Computed values

Mo2VSe2Te4 (space group P3m1); HSE06 (remark: doubtful: it includes the strain energy of another functional's geometry); ΔH_f -0.5 eV per atom
YSeCl (space group Pmmn); rev-vdW-DF2; ΔH_f -2.2 eV per atom
HfZr2N (space group Immm), +1.5% biaxial strain in the (001) plane; PET-OMat-S (machine-learned potential); elastic strain energy 7.672 meV per atom; mean biaxial stress (tension positive) 4.425 GPa
Ag₂CuSnTe₄ (space group Aem2); PET-OMat-S (machine-learned potential); K_0 41 GPa
ZrSe₂ (space group R3̄m); LDA; Voigt–Reuss–Hill shear modulus 14.65 GPa; polycrystalline Young's modulus (Hill) 38.72 GPa; elastic stiffness c11 114.3 GPa; elastic stiffness c12 24.47 GPa; elastic stiffness c13 12.99 GPa
Pb₃Zn₃S₂Se₄ (space group Cm); PBEsol; cell volume per atom 28 A^3/atom
BeCu₂ZrS₄ (space group Fmm2); HSE06; theoretical energy band gap 2.3 eV
UMo₆S₈ (space group R3̄), +3% biaxial strain in the (10-10) plane, other dimensions held; PBEsol+D3(BJ)-ATM (remark: doubtful: the result may have an error that comes from the set-up or the analysis); largest local magnetic moment (spin contribution) 2.152 Bohr magnetons
CHF₃ (space group P6₃), at 3 GPa; HSE06+D3; unit cell dimension a 4.915 Å; cell parameter along the c axis 4.794 Å; calculated density 2.318 g cm⁻³; nearest-neighbor distance averaged over all atoms 1.237 Å; average distance from the F site to its first coordination shell 1.340 Å
AgIn₆Sn (space group P4/mmm); r2SCAN; theoretical energy band gap 0.0 eV
parkerite-type Pd₃Bi₂Se₂, +1.5% uniaxial strain along [001], other dimensions held; PBEsol; theoretical energy band gap 0.0 eV; vs expt.: unstrained Pd3Bi2Se2 (C2/m): band gap 0 eV (a metal, no gap)
SbN₉ (space group R3̄); HSE06+D3; theoretical energy band gap 3.9 eV
Ti₂V₄Pd₃ (space group Fmm2); r2SCAN; cell volume per atom 15 A^3/atom
LuSe2 (space group C2/m); r2SCAN; mean bond length between the Lu site and its 6 nearest neighbours 2.819 Å
TaTcIrGa (space group P4₂/mmc), on the lattice of TaTcIrAl; HSE06; theoretical energy band gap 0.0 eV
Zn₂GeSn₃O₆ (space group Cm); AM05+U; hole effective mass m_h* harmonically averaged over directions 1.740 mₑ
GaSe (space group Fm3̄m); PBEsol; mean density of states in a window of roughly ±0.2 eV centred on E_F 0.406 states/eV per atom; mean carrier speed at the Fermi energy 10.02 10⁵ m/s
Se₃Te₂ (space group Cc), +3.6% biaxial strain in the (001) plane, other dimensions held; DD-r2SCANH; theoretical energy band gap 1.6 eV; vs expt.: Te0.4Se0.6 (alloy, P3121): band gap 1.25 eV (film, transmittance and reflectance)
Ti₅Co₆Cu (space group Immm), -3% uniaxial strain along [001]; HSE06; cell volume per atom 12 A^3/atom
LiI (space group P6₃/mmc); rev-vdW-DF2; K_0 22 GPa; vs expt.: LiI (NaCl structure, Fm-3m): bulk modulus 17.1 GPa (298 K, adiabatic)
La₂CoNiCu₂Si₄ (space group P4mm), +3% biaxial strain in the (110) plane, other dimensions held; r2SCAN; reflectance (589 nm) 45.44 %; refractive index at a wavelength of 589 nm 2.426; extinction coefficient at 589 nm 2.459; refractive index at a wavelength of 193 nm 1.697; extinction coefficient at 193 nm 2.206
Lu₂Si₂O₇ (space group Fd3̄m); r2SCAN; ΔH_f -3.4 eV per atom
CuAg5As2S8 (space group C2), at 1.5 GPa; HSE06; unit cell dimension a 8.043 Å; b-axis length 10.65 Å; cell parameter along the c axis 8.054 Å; calculated density 4.857 g cm⁻³; nearest-neighbor distance averaged over all atoms 2.296 Å; distance from arsenic to the closest atom in its first coordination shell 2.163 Å
CrPtPdNi (space group P2/m); MACE-MPA-0 (machine-learned potential) (remark: not the ground state); ΔH_f 0.0 eV per atom
YbMn₂Pb₂ (space group I4/mmm); PBEsol+SOC (remark: not the ground state; 4f levels left out); theoretical energy band gap 0.0 eV
Bi₃SbTe₆ (space group R3̄m); GFN1-xTB (tight binding); cell volume per atom 30 A^3/atom
AuInGeSe₂S₂ (space group C2), -1.6% uniaxial strain along [100]; LDA; electron effective mass m* 0.11 mₑ
LaYbH2O4 (space group Pm), -1.6% biaxial strain in the (100) plane; r2SCAN+rVV10; cell volume per atom 11 A^3/atom
In5GaAs2Sb4 (space group Pm), +1% uniaxial strain along [010], other dimensions held; OFR2 (remark: doubtful); mean density of states in a window of roughly ±0.4 eV centred on E_F 0.494 states/eV per atom
Ca₃Cu₂O₅ (space group Immm), +1% biaxial strain in the (010) plane; PBEsol; theoretical energy band gap 0.0 eV
Sn₃Bi₄ (space group P4̄3m), at 2 GPa; r2SCAN; cell volume per atom 36 A^3/atom
GaGeSb (space group P3̄m1); PET-MAD-S 1.6 (machine-learned potential); Voigt–Reuss–Hill shear modulus 27.06 GPa; polycrystalline Young's modulus (Hill) 69.20 GPa; elastic stiffness c11 90.67 GPa; elastic stiffness c12 33.40 GPa; elastic stiffness c13 29.87 GPa; elastic stiffness c33 102.1 GPa